Computed values

* AlIrLiNb (space group F-43m): optB86b-vdW lowest zone-center optical phonon frequency (negative if imaginary) 194.8 cm^-1
* cubic tricopper nitride, biaxial ε∥ = +1.6%, (110) plane: r²SCAN volume 13.8 Å³/atom; vs experiment: unstrained Cu3N (Pm-3m): volume 13.87 Å³/atom (diffraction)
* shandite-type In2Ni3Se2, -1% strain applied along the [1-100] axis: GGA-PBEsol volume 16.6 Å³/atom
* CClN (space group P4/nmm): HSE06+D3 theoretical density 1.517 g/cm^3, mean nearest-neighbour distance 1.306 angstrom, lattice constant a 4.861 angstrom, lattice parameter c 5.694 angstrom, average distance from the Cl site to the atoms in its nearest-neighbour shell 1.604 angstrom
* ZnAl2O4 spinel (space group Fd-3m), -1% uniaxial strain along [110]: HSE electron effective mass 0.37 mₑ
* CoGeHf (space group Pnma): BEEF-vdW DOS near EF (about ±0.4 eV) 0.735 states/eV per atom
* C3Hf4Se (space group Cmmm): rMS-RPBEl DOS near EF (about ±0.2 eV) 0.242 states/eV per atom
* SnMo2Se2Te4 (space group P3m1): rVV10 volume 27.3 Å³/atom